Calculations on In3Al2As2Sb3 (R3m) (+1% biaxial strain in the (0001) plane) with PET-OMat-S (machine-learned potential) yield a total energy per atom referenced to zero strain of 1.757 meV/atom and an avg. in-plane stress (+ = tension) of 0.895 GPa. Calculations on Sr2NCl (R-3m) ((0001) biaxial strain, ε = -2%) with DFT-PBEsol yield a cell volume per atom of 21.8 Å³ per atom. Measurements on unstrained Sr2NCl (R-3m) find a volume of 22.81 Å³/atom (diffraction). With DFT (LDA), we obtain for Y3Al2 (P42/mnm) (+1.2% uniaxial strain along [001]) a cell volume per atom of 24.3 Å³ per atom. Calculations on InGa3Se3S (P3m1) ((0001) biaxial strain, ε = +1%) with PBE+D3(BJ) yield a calculated E_g of 0.54 eV. With DFT-PBEsol, we obtain for ZrWC2 (P-6m2) ((0001) biaxial strain, ε = +1%) (remark: without LO-TO splitting) an ω_max(Γ) of 684 cm^-1. Calculations on AlBNSb (Pmm2) (using the AlBNAs cell parameters) with DFT-r2SCAN yield an average DOS within approximately ±0.2 eV of the Fermi level of 0.182 states/eV per atom and a mean Fermi velocity ⟨v_F⟩ of 8.422 10⁵ m/s. Calculations on Ga2AlSb3 (I-4m2) with PW91 yield an elastic modulus C44 of 35.84 GPa, a Poisson's ratio (Voigt–Reuss–Hill average) of 0.241, a theoretical Vickers hardness (H_v, empirical model) of 4.362 GPa, a polycrystalline longitudinal elastic wave velocity v_l of 4.161 km/s, an aggregate shear-wave velocity V_S of 2.429 km/s and a θ_D from the mean sound velocity of 258.0 K. With DFT-PBE, we obtain for AlTaO4 (P-4m2) (remark: without LO-TO splitting) an ω_max(Γ) of 747 cm^-1. Calculations on CoAgCu (P3m1) ((0001) biaxial strain, ε = -4.5%) with DFT-PBEsol yield an average DOS within approximately ±0.4 eV of the Fermi level of 0.767 states/eV per atom, a largest local magnetic moment (spin contribution) of 1.705 μ_B and a total energy per atom referenced to zero strain of 72.08 meV/atom. With DFT (LDA), we obtain for Ga2S3 (Imm2) (under an applied pressure of 4 GPa) a length of lattice vector a of 3.545 angstrom, a b of 10.61 angstrom, a lattice parameter c of 5.017 angstrom, a volumetric mass density of 4.147 g/cm^3, a mean distance to the closest neighbouring atom of 2.213 angstrom and a shortest bond length from S to its first coordination sphere of 2.178 angstrom. In experiments on Ga2S3 (β) at ambient pressure, the density is 3.63 g/cm³ (300 K). Calculations on Lu2Ge2O5 (P-3m1) (under an applied pressure of 1.5 GPa) with HSE06@PBE yield a calculated E_g of 1.58 eV. Calculations on K2CaNiF6 (P4/mmm) with PBE+U yield a cell volume per atom of 15.7 Å³ per atom.